First-principles data

Measurements on RbCdGeAs2 (P-1) find a volume of 27.30 Å³/atom (173 K, diffraction). RbCdGeAs2 (P-1) was studied in PET-MAD-S 1.6 (machine-learned potential), where its atomic volume equals 28.0 Å^3/atom.